[LDA] Ru2Mo (space group C2/c, no. 15): D(E) averaged from about 0.2 eV below to about 0.2 eV above EF = 0.870 states/eV per atom
[LDA] FeNiS4 (space group P2/m, no. 10), under uniaxial strain of +1% in the [100] direction: D(E) averaged from about 0.2 eV below to about 0.2 eV above EF = 0.550 states/eV per atom, E(ε) − E(0) = 0.816 meV per atom, longitudinal stress in uniaxial tension (+) or compression (−) = 2.077 GPa
[r2SCAN] VC (space group P-6m2): D(E) averaged from about 0.2 eV below to about 0.2 eV above EF = 0.355 states/eV per atom, Fermi velocity averaged over the Fermi surface = 3.703 10⁵ m/s, electron spin polarization in an energy window around EF = 8.69 %, maximum spin magnetic moment on a single atom = 0.784 μ_B
[revPBE] PtCoO2 (space group R-3m), +0.75% biaxial strain in the (11-20) plane: D(E) averaged from about 0.2 eV below to about 0.2 eV above EF = 0.184 states/eV per atom, Fermi velocity averaged over the Fermi surface = 5.852 10⁵ m/s
[WC] W5Co (space group Cmmm), at 2.5 GPa: D(E) averaged from about 0.2 eV below to about 0.2 eV above EF = 0.898 states/eV per atom, electron spin polarization in an energy window around EF = -18.31 %, maximum spin magnetic moment on a single atom = 1.249 μ_B
[PBEsol] Mn3Sn (space group I4/mmm, no. 139), +3.6% biaxial strain parallel to (001), zero out-of-plane strain: D(E) averaged from about 0.2 eV below to about 0.2 eV above EF = 0.628 states/eV per atom, Fermi velocity averaged over the Fermi surface = 2.518 10⁵ m/s, electron spin polarization in an energy window around EF = -64.84 %, maximum spin magnetic moment on a single atom = 3.319 μ_B, E(ε) − E(0) = 32.48 meV per atom, mean biaxial stress (tension positive) = 9.976 GPa [experimental value: unstrained Mn3Sn (P63/mmc): ordered moment = 3 μB (for Mn, by neutron diffraction)]
[PBE] ordered Hf0.75Ti0.25C (space group Pmmm, no. 47), biaxially strained by +1% in the (001) plane: D(E) averaged from about 0.2 eV below to about 0.2 eV above EF = 0.138 states/eV per atom
[SCAN] LiFeP (space group P4/nmm, no. 129): D(E) averaged from about 0.2 eV below to about 0.2 eV above EF = 0.476 states/eV per atom
[r2SCAN] NbW2Mo (space group Pmmm, no. 47): D(E) averaged from about 0.2 eV below to about 0.2 eV above EF = 0.390 states/eV per atom, Fermi velocity averaged over the Fermi surface = 7.918 10⁵ m/s
[PBEsol] MnFe3Pt2Pd2 (space group Pmmm, no. 47): D(E) averaged from about 0.2 eV below to about 0.2 eV above EF = 1.130 states/eV per atom, electron spin polarization in an energy window around EF = -39.30 %, maximum spin magnetic moment on a single atom = 3.123 μ_B
[PBE] ScAs (space group Fm-3m, no. 225), same cell size and shape as ScP: D(E) averaged from about 0.2 eV below to about 0.2 eV above EF = 0.135 states/eV per atom
[optB86b-vdW] Heusler Ni2MnIn, biaxially strained by -0.8% in the (001) plane: D(E) averaged from about 0.2 eV below to about 0.2 eV above EF = 0.694 states/eV per atom, Fermi velocity averaged over the Fermi surface = 4.521 10⁵ m/s, electron spin polarization in an energy window around EF = -34.06 %, maximum spin magnetic moment on a single atom = 3.508 μ_B [experimental value: unstrained Ni2MnIn (Fm-3m): ordered moment = 3.7 μB (for Mn, 15 K, XMCD)]
[PBE+D3] ordered Ga0.5Al0.5P0.5Sb0.5 (space group R3m, no. 160), same cell size and shape as GaAlAsSb: D(E) averaged from about 0.2 eV below to about 0.2 eV above EF = 0.044 states/eV per atom
[LDA] SbVSe4 (space group P-6m2, no. 187), biaxially strained by +2% in the (0001) plane: D(E) averaged from about 0.2 eV below to about 0.2 eV above EF = 0.546 states/eV per atom, electron spin polarization in an energy window around EF = -26.51 %, maximum spin magnetic moment on a single atom = 1.090 μ_B
[r2SCAN] ordered In0.5Al0.5P0.5Sb0.5 (space group Pmm2, no. 25): D(E) averaged from about 0.2 eV below to about 0.2 eV above EF = 0.343 states/eV per atom, Fermi velocity averaged over the Fermi surface = 10.01 10⁵ m/s
[PBEsol] B2 CoFe: D(E) averaged from about 0.2 eV below to about 0.2 eV above EF = 0.704 states/eV per atom, Fermi velocity averaged over the Fermi surface = 3.906 10⁵ m/s, electron spin polarization in an energy window around EF = -54.82 %, maximum spin magnetic moment on a single atom = 2.801 μ_B [experimental value: ordered moment = 3 μB (CuZn type, for Fe, ordered state)]
[r2SCAN+D3(BJ)] Au2AgIn2 (space group P3m1, no. 156), biaxially strained by +1.5% in the (0001) plane (remark: doubtful): D(E) averaged from about 0.2 eV below to about 0.2 eV above EF = 0.338 states/eV per atom
[r2SCAN] CrMnSi2 (space group Pmn21), on the lattice of TiMnSi2 (remark: doubtful): D(E) averaged from about 0.2 eV below to about 0.2 eV above EF = 0.563 states/eV per atom, electron spin polarization in an energy window around EF = -18.01 %
[PBEsol+D3(BJ)-ATM] LiZrNbAg (space group Pmm2, no. 25), biaxially strained by -1% in the (100) plane: D(E) averaged from about 0.2 eV below to about 0.2 eV above EF = 0.824 states/eV per atom, mean biaxial stress (tension positive) = -2.041 GPa
[WC] Li4CoZnIn2 (space group R3m), -1.6% biaxial strain in the (10-10) plane: D(E) averaged from about 0.2 eV below to about 0.2 eV above EF = 0.444 states/eV per atom, E(ε) − E(0) = 2.727 meV per atom, mean biaxial stress (tension positive) = -1.944 GPa
[r2SCAN] PbZnSeTe (space group Fmmm, no. 69): D(E) averaged from about 0.2 eV below to about 0.2 eV above EF = 0.296 states/eV per atom
[PBEsol] Cd2ZnN2 (space group I4/mmm, no. 139): D(E) averaged from about 0.2 eV below to about 0.2 eV above EF = 0.096 states/eV per atom
[vdW-DF-cx] Ag2Cu3InSn2 (space group Pm, no. 6), biaxially strained by +1% in the (100) plane: D(E) averaged from about 0.2 eV below to about 0.2 eV above EF = 0.335 states/eV per atom
[WC] δ′-Ti2N (space group I41/amd): D(E) averaged from about 0.2 eV below to about 0.2 eV above EF = 0.416 states/eV per atom
[r2SCAN] A15 Mo3Ga: D(E) averaged from about 0.2 eV below to about 0.2 eV above EF = 0.425 states/eV per atom
[PBEsol] beta-Tl: D(E) averaged from about 0.2 eV below to about 0.2 eV above EF = 0.446 states/eV per atom, Fermi velocity averaged over the Fermi surface = 12.87 10⁵ m/s, free-carrier plasma energy averaged over all directions = 8.704 eV, direction-averaged resistivity scaling figure of merit (ρ0λ) = 9.078 10⁻¹⁶ Ω m², structural energy difference ΔE relative to the hcp phase = 5.03 meV per atom
[WC] HfW2VN2 (space group P4mm, no. 99), external pressure of 8 GPa: D(E) averaged from about 0.2 eV below to about 0.2 eV above EF = 0.407 states/eV per atom
[PBE] TiNiSi2 (space group P4/mmm): D(E) averaged from about 0.2 eV below to about 0.2 eV above EF = 0.476 states/eV per atom, Fermi velocity averaged over the Fermi surface = 4.310 10⁵ m/s
[PBEsol] Co3Sn2 (space group R-3m, no. 166), biaxially strained by +3% in the (0001) plane: D(E) averaged from about 0.2 eV below to about 0.2 eV above EF = 1.204 states/eV per atom, electron spin polarization in an energy window around EF = -44.11 %, maximum spin magnetic moment on a single atom = 0.479 μ_B, E(ε) − E(0) = 24.43 meV per atom, mean biaxial stress (tension positive) = 8.308 GPa
[PBEsol] ScTaAl2 (space group Pmn21, no. 31), biaxially strained by +2% in the (001) plane: D(E) averaged from about 0.2 eV below to about 0.2 eV above EF = 0.630 states/eV per atom, E(ε) − E(0) = 6.249 meV per atom, mean biaxial stress (tension positive) = 2.651 GPa
[r2SCAN] Hf2CSi (space group Pmmn, no. 59): D(E) averaged from about 0.2 eV below to about 0.2 eV above EF = 0.213 states/eV per atom
[r2SCAN+rVV10] ordered W0.5Mo0.5NCl (space group P-6m2, no. 187): D(E) averaged from about 0.2 eV below to about 0.2 eV above EF = 0.677 states/eV per atom